Computed values

Q: What does DFT-r2SCAN give for Mg2PtSn (P4/mmm)?
A: The mean atomic volume is 19.2 Å³/atom.

Task: estimate the vdW-DF-cx result for Ag2GeSeTe (P2_1/m) (remark: doubtful: it includes the strain energy of another functional's geometry).
Answer: ΔHf -0.01 eV/atom

Task: estimate the DFT-PBEsol result for ordered ZnSe0.4Te0.6 (I-4m2) (remark: doubtful).
Answer: mean high-frequency relative permittivity 8.575 and long-wavelength refractive index n∞ averaged over polarisation directions 2.928

Q: What does HSE06+D3(BJ) give for Ca4AgAs (P2/m)?
A: The ΔHf is -0.45 eV/atom.

Task: estimate the r2SCAN+SOC result for Si4C3Ge (Pmm2) (-1% (001) biaxial strain) (remark: doubtful).
Answer: energy relative to the unstrained structure 2.485 meV per atom

Task: estimate the DFT-HSE06 result for RhVO4 (I4_1md) (with the lattice vectors of RhTaO4).
Answer: computed minimum direct band gap 1.507 eV

Task: estimate the PBEsol+U result for Cs2PuBrCl5 (Cm).
Answer: maximum spin magnetic moment on a single atom 4.030 μB

Task: estimate the DFT-r2SCAN result for CoSnF6 (R-3) (remark: without LO-TO splitting).
Answer: ω_max(Γ) 600 cm-1

Task: estimate the PET-OMAD-S (machine-learned potential) result for Ge2PtS2Te (P3m1).
Answer: ΔHf -0.15 eV/atom

Q: What does HSE03 give for LaIr2B2N (I4/mmm) (-0.8% strain applied along the [001] axis)?
A: The mean atomic volume is 12.6 Å³/atom.

Q: What does DFT (LDA) give for Ti2Nb4C3 (P-3m1)?
A: The density of electronic states g(E) within roughly 0.2 eV on either side of the Fermi level is 0.841 states/eV per atom.

Q: What does DFT-HSE06 give for ZrAuGa (F-43m)?
A: The frequency of the lowest Γ-point optical mode (negative values denote imaginary frequencies) is 169.3 cm-1.

Q: What does DFT-r2SCAN give for PbSnSe2 (P4/mmm) (+1.6% (001) biaxial strain, out-of-plane dimension fixed)?
A: The energy relative to the unstrained structure is 6.139 meV per atom and the average of the two in-plane principal stresses (tension taken as positive) is 2.057 GPa.

Q: What does DFT-PBEsol give for CoN (F-43m) (-1.5% strain applied along the [110] axis)?
A: The computed bandgap energy is 0.00 eV.

Task: estimate the HISS result for Hf2GaSb3 (P-4m2).
Answer: computed bandgap energy 0.00 eV

Q: What does TM give for Hf2CO (I4_1/amd)?
A: The mean atomic volume is 12.0 Å³/atom.

Q: What does MACE-MPA-0 (machine-learned potential) give for Y3Ag4InS8 (C2/m)?
A: The Hill shear modulus is 9.05 GPa, the Hill Young's modulus EH is 25.57 GPa, the VRH Poisson's ratio is 0.412, the polycrystalline longitudinal sound velocity is 3.835 km/s, the polycrystalline shear wave velocity is 1.482 km/s and the θD from the mean sound velocity is 166.9 K.

Q: What does PBEsol0 give for HgB2C8N8 (P-3m1) (+1.5% (0001) biaxial strain)?
A: The computed bandgap energy is 7.22 eV.

Q: What does DFT-PBEsol give for TaMoSi (Fmmm)?
A: The bulk modulus K is 240 GPa.

Task: estimate the DFT-HSE06 result for Nb2Cu (I4/mcm).
Answer: frequency of the lowest Γ-point optical mode (negative values denote imaginary frequencies) 60.46 cm-1

Task: estimate the DFT-r2SCAN result for Mg3ZnSe4 (Amm2).
Answer: frequency of the lowest Γ-point optical mode (negative values denote imaginary frequencies) 24.85 cm-1, mean high-frequency relative permittivity 4.506 and long-wavelength refractive index n∞ averaged over polarisation directions 2.123

In the lab, unstrained ZnSnO3 (R-3) shows an optical gap of 3.7 eV (at an unstated temperature, by optical absorption).
Q: What does DFT-HSE06 give for ZnSnO3 (R-3) (with the lattice vectors of ZnTiO3)?
A: The computed minimum direct band gap is 3.924 eV.

Task: estimate the DFT-PBEsol result for Lu4S4TeSe (C2/m).
Answer: mean atomic volume 26.0 Å³/atom

Task: estimate the rSCAN result for ordered Mo0.5W0.5Rh3 (P-6m2).
Answer: density of electronic states g(E) within roughly 0.4 eV on either side of the Fermi level 0.752 states/eV per atom

Q: What does DFT-r2SCAN give for ZrNb2 (Fmmm)?
A: The density of electronic states g(E) within roughly 0.4 eV on either side of the Fermi level is 1.316 states/eV per atom and the highest Gamma-point phonon wavenumber of the calculated cell is 193.0 cm-1.

Task: estimate the DFT-PBEsol result for GaAl3N3As (Pm) (+1.6% uniaxial deformation along [100], cell otherwise fixed).
Answer: density of electronic states g(E) within roughly 0.2 eV on either side of the Fermi level 0.078 states/eV per atom, energy relative to the unstrained structure 2.762 meV per atom and uniaxial stress (tension positive) 4.182 GPa

Task: estimate the DFT-r2SCAN result for hcp Al (strained +2.4% in shear between [1-100] and [0001]).
Answer: frequency of the lowest Γ-point optical mode (negative values denote imaginary frequencies) 161.2 cm-1

Q: What does DFT-r2SCAN give for HfNiP (P-6m2) (-1.2% (0001) biaxial strain)?
A: The density of electronic states g(E) within roughly 0.2 eV on either side of the Fermi level is 0.496 states/eV per atom, the average Fermi velocity is 4.572 10⁵ m/s, the energy relative to the unstrained structure is 5.291 meV per atom and the average of the two in-plane principal stresses (tension taken as positive) is -5.321 GPa.

Q: What does DFT-HSE06 give for VWSe2Te2 (P3m1) (remark: doubtful)?
A: The computed bandgap energy is 0.29 eV.

Q: What does DFT-HSE06 give for cubic CaSiO3 perovskite (+3% (110) biaxial strain)?
A: The computed minimum direct band gap is 5.948 eV, the energy relative to the unstrained structure is 27.02 meV per atom and the average of the two in-plane principal stresses (tension taken as positive) is 15.07 GPa.

Task: estimate the HSE12+SOC result for BaIrNiCu (R3m).
Answer: mean atomic volume 20.9 Å³/atom

As measured, Cu3Al (bcc, Im-3m) has a Young's modulus of 81.4 GPa (polycrystal, 873 K).
Q: What does PET-OMAD-S (machine-learned potential) give for Cu3Al (I4/mmm)?
A: The Hill shear modulus is 51.10 GPa, the Hill Young's modulus EH is 136.3 GPa, the relative total energy (Fm-3m phase taken as zero) is -19.22 meV per atom and the VRH Poisson's ratio is 0.333.